Computed values

HSE06 run on tetragonal TiHg (P4/mmm, no. 123) finished: computed band gap = 0.00 eV
HSE06 run on MoNiSi (Pnma), (100) surface, 8.9 Å film finished: computed band gap = 0.00 eV
HSE06+D3 run on monoclinic HfSnSe4 (P21/m, no. 11) finished: computed band gap = 1.31 eV
r2SCAN run on tetragonal FePt4Ni4 (I4/mmm, no. 139), (100) surface, 7.8 Å thin film finished: computed band gap = 0.00 eV
HSE06 run on hexagonal Y3Ni2AuIn3 (P-62m, no. 189), (10-10) surface, 13.0 Å thin film finished: computed band gap = 0.00 eV
HSE06 run on zircon scandium orthovanadate, (110) surface, 12.0 Å thin film finished: computed band gap = 4.09 eV; vs lab value: bulk ScVO4 (I41/amd): optical gap 3.49 eV (77 K, lowest band of the luminescence excitation spectrum)
HSE06 run on tetragonal bismuth orthoniobate (BiNbO4) (I41/a, no. 88) finished: computed band gap = 4.14 eV; vs lab value: BiNbO4 (phase not stated): band gap 2.6 eV
HSE06 run on MgScNi, thin (001)-oriented layer, thickness ≈ 8 Å, indices referred to the ordered cell, In substituted for the outermost Mg finished: computed band gap = 0.00 eV
HSE12 run on tetragonal In3Ga2Te5 (I4/mmm, no. 139) finished: computed band gap = 0.00 eV
r2SCAN run on ScZrZn2, (010) film, about 14 Å thick ({110} on the underlying cubic axes) finished: computed band gap = 0.00 eV
B3PW91 run on tetragonal Cu4LaSb3O4S2Se2 (I4mm, no. 107) finished: computed band gap = 1.39 eV
HISS run on trigonal TlCdInBr6 (P312, no. 149), (11-20) surface, 10.5 Å thin film finished: computed band gap = 4.37 eV
rev-vdW-DF2 run on trigonal ScHf2N3 (P-3m1, no. 164), (10-10) surface, 11.0 Å thin film finished: computed band gap = 0.00 eV
PBEsol run on tetragonal sodium rhenate(VII) (NaReO4) (I41/a, no. 88) finished: computed band gap = 3.51 eV
GLLB-SC run on monoclinic Be2ZnCdSTe3 (C2, no. 5) finished: computed band gap = 2.32 eV
vdW-DF-cx run on monoclinic Hf2TiSnS8 (P2/m, no. 10) finished: computed band gap = 0.26 eV
BEEF-vdW run on AuAg4, thin (110)-oriented layer, parent-cubic {210} orientation, thickness of about 9 Å, with replacement of the outermost silver by palladium finished: computed band gap = 0.00 eV
DSH run on CoAsS (P213) finished: computed band gap = 1.97 eV; vs lab value: CoAsS (cobaltite, Pca21): band gap 0.6 eV (298 K)
N12-SX run on tetragonal SrSiAs2 (I-42d, no. 122), (110) surface, 7.5 Å thin film finished: computed band gap = 1.91 eV
HSE06 run on hexagonal YScPd (P-62m, no. 189), (10-10) surface, 12.2 Å thin film finished: computed band gap = 0.00 eV
SG4 run on trigonal SrLaCu2Sb2 (P-3m1, no. 164), (11-20) surface, 6.6 Å thin film finished: computed band gap = 0.00 eV
HISS+SOC run on TiNbSi (P-62m) finished: computed band gap = 0.00 eV
HSE06 run on cubic TlTaF6 (Fm-3m, no. 225) finished: computed band gap = 6.67 eV
HSE06 run on BaCaZn (P4/nmm) finished: computed band gap = 0.00 eV
HSE06 run on cubic scandium(III) fluoride finished: computed band gap = 8.77 eV
PBEsol run on rhombohedral Pb2In3GaO8 (R-3m, no. 166) finished: computed band gap = 1.37 eV
evGW@r2SCAN run on rhombohedral K2BeGeCl6 (R3, no. 146) finished: computed band gap = 7.19 eV
HSE06+D3(BJ) run on trigonal AsS2 (P-3m1, no. 164) finished: computed band gap = 0.00 eV
HSE06 run on monoclinic Sc5AsSe5 (C2/m, no. 12) finished: computed band gap = 0.00 eV
PBEsol run on C14 TiZn2, (10-10) surface, 4.3 Å thin film finished: computed band gap = 0.00 eV
LDA run on hexagonal MnCoGe (P63/mmc, no. 194), (10-10) surface, 7.0 Å thin film finished: computed band gap = 0.00 eV
r2SCAN run on hexagonal hafnium diboride, (10-11) surface, 19.2 Å thin film finished: computed band gap = 0.00 eV; vs lab value: bulk HfB2 (P6/mmm): band gap 0 eV (a metal, no gap)